DFT results

Within HSE06, Cl6 Li1 Mn2 Na1 (R3, #146) is found to have a calculated energy band gap of 5.14 eV.

Within HISS, Hg1 S3 Se1 Zn3 (R3m, #160) is found to have a calculated energy band gap of 2.19 eV.

Ag2 Co1 Cu1 (11-20) (R3m, #160) (4.1 Å thick layer) was studied in r2SCAN, where its calculated energy band gap equals 0.00 eV.

Within PBEsol, Au1 Gd1 Sn1 (10-10) (P63mc, #186) (4.0 Å thick layer) is found to have a calculated energy band gap of 0.00 eV.

Within HSEsol, the (100) surface of HfNi2B2 (I4/mmm) (5.1 Å film) is found to have a calculated energy band gap of 0.00 eV.

Within HISS, Co1 Fe7 (Fm-3m, #225) is found to have a calculated energy band gap of 0.00 eV.

Fr1 Lu1 Se2 (11-20) (R-3m, #166) (4.1 Å thick layer) was studied in HSE12s, where its calculated energy band gap equals 3.30 eV.

Within HSEsol, Au1 Ru1 Ta1 (110) (I4mm, #107) (9.3 Å thick layer) is found to have a calculated energy band gap of 0.00 eV.

Ge6 Se5 Sn1 Te2 (Imm2, #44) was studied in mBJ, where its calculated energy band gap equals 0.36 eV.

Ti3NbCo4Si4 (Pm) was studied in PBEsol, where its calculated energy band gap equals 0.00 eV.

NbW2Se6 (Cm) was studied in HSE06+D3(BJ), where its calculated energy band gap equals 0.00 eV.

A film with its surfaces parallel to the (001) planes of Hf2 Zn3 (around 8 angstroms thick, outermost zinc swapped out for mercury) was studied in HISS, where its calculated energy band gap equals 0.00 eV.

Within r2SCAN+rVV10, a two-dimensional (2D) nanosheet of Co3 Ir1 Te8 (C2/m, #12) (number of layers: 2) is found to have a calculated energy band gap of 0.00 eV.

Hf1 O4 Sn1 (001) (P2/c, #13) (10.5 Å thick layer) was studied in HISS, where its calculated energy band gap equals 5.02 eV.

Within HSE06+D3, a two-dimensional (2D) nanosheet of Al1 Cl1 S1 (P3m1, #156) (number of layers: 3) is found to have a calculated energy band gap of 1.80 eV.

The (11-20) surface of GaB3N3P (P3m1) (5.8 Å film) was studied in HSE06, where its calculated energy band gap equals 1.83 eV.

Experiment gives YRuO3 (Pnma) a band gap of 0.07 eV (temperature dependence of resistivity). perovskite YRuO3 was studied in PBEsol+DMFT, where its calculated energy band gap equals 0.00 eV.

Mg4AgGa5 (P4/mmm) was studied in r2SCAN-L, where its calculated energy band gap equals 0.00 eV.

Al1 In2 N3 (100) (I-4m2, #119) (5.1 Å thick layer) was studied in HSE06, where its calculated energy band gap equals 1.35 eV.

Within HSE06, Ac2 H2 S1 Se1 (C2/m, #12) is found to have a calculated energy band gap of 3.28 eV.

BaCaBiBr (R-3m) was studied in HSE06, where its calculated energy band gap equals 2.45 eV.

Within HSE12, Al3 Ga2 Pt1 Sc3 (P-62m, #189) is found to have a calculated energy band gap of 0.00 eV.

Within v2-sregTM, a film with its surfaces parallel to the (100) planes of Fe1 Hf4 (thickness t ≈ 12 Å) is found to have a calculated energy band gap of 0.00 eV.

Li4 O5 U1 (I4/m, #87) was studied in PBEsol+SOC, where its calculated energy band gap equals 1.70 eV.